In the lab, InP (zincblende, F-43m) at ambient pressure shows an electron mass of 0.077 m_e (300 K). r2SCAN gives indium phosphide (pressurized to 2 GPa) a mean electron mass of 0.08 electron masses. r2SCAN predicts that w-boron nitride has a mean electron mass of 0.40 electron masses. When ZnO (wurtzite, P63mc) at ambient pressure is measured, the electron mass is 0.24 m_e. PBEsol predicts that zinc oxide (pressurized to 5 GPa) has a mean electron mass of 0.14 electron masses. LDA predicts that Rb2Te [Fm-3m] (on the lattice of Rb2Se) has a mean electron mass of 0.28 electron masses. PBEsol gives Mg2CaSb2 [P-3m1] (-0.5% (0001) biaxial strain) a mean electron mass of 0.29 electron masses. BLYP gives boron thiophosphate [I-4] a mean electron mass of 1.91 electron masses. optB88-vdW predicts that Al2InN3 [I-4m2] ((001) plane strained biaxially by -4.5%, remaining dimensions unchanged) has a mean electron mass of 0.26 electron masses. Experimentally, ZnS (P63mc) has an electron mass of 0.28 m_e (experimental value quoted from Madelung's 1992 compilation). r2SCAN gives wurtzite zinc sulfide a mean electron mass of 0.20 electron masses. LDA predicts that antifluorite Li2Se [Fm-3m] (+1% biaxial strain in the (001) plane) has a mean electron mass of 0.37 electron masses. r2SCAN gives NaN3 [R-3m] (+1% uniaxial strain along [11-20]) (remark: doubtful: the cell may not be fully relaxed) a mean electron mass of 1.37 electron masses. When KBr (Fm-3m) is measured, the electron mass is 0.71 m_e (rock salt, polaron mass). PBE predicts that rock-salt KBr [Fm-3m] has a mean electron mass of 0.39 electron masses. r2SCAN gives ZnBeS2 [P-4m2] (-3.6% [100] uniaxial strain, lateral dimensions fixed) a mean electron mass of 0.39 electron masses.